With r2SCAN, we obtain for cubic B1 Sc3 Tl1 (No. 221) an a-axis length of 4.674 Å. Experimentally, it has a = 4.52 Å (diffraction).
With PBEsol, we obtain for the (11-20) surface plane of rhombohedral Mg1 Pb4 S2 Se3 (No. 160) (film 4.2 angstroms in thickness) (remark: doubtful: the cells may differ in a second way, such as a distortion that only some of them made, so their differences needn't come from the stated change) a VBM depth below vacuum of 5.09 eV.
With HSE06, we obtain for Cl on the Br site in orthorhombic Br2 Li5 N1 (No. 71) (1-in-8 replacement) a calculated largest gap near EF of 3.320 eV and a calculated E_gap (HOMO-LUMO) of 3.320 eV.
With r2SCAN, we obtain for the (100) surface plane of orthorhombic Cl1 O2 Sb1 Sr1 (No. 63) (film 5.6 angstroms in thickness) an electron affinity (EA) of 3.71 eV.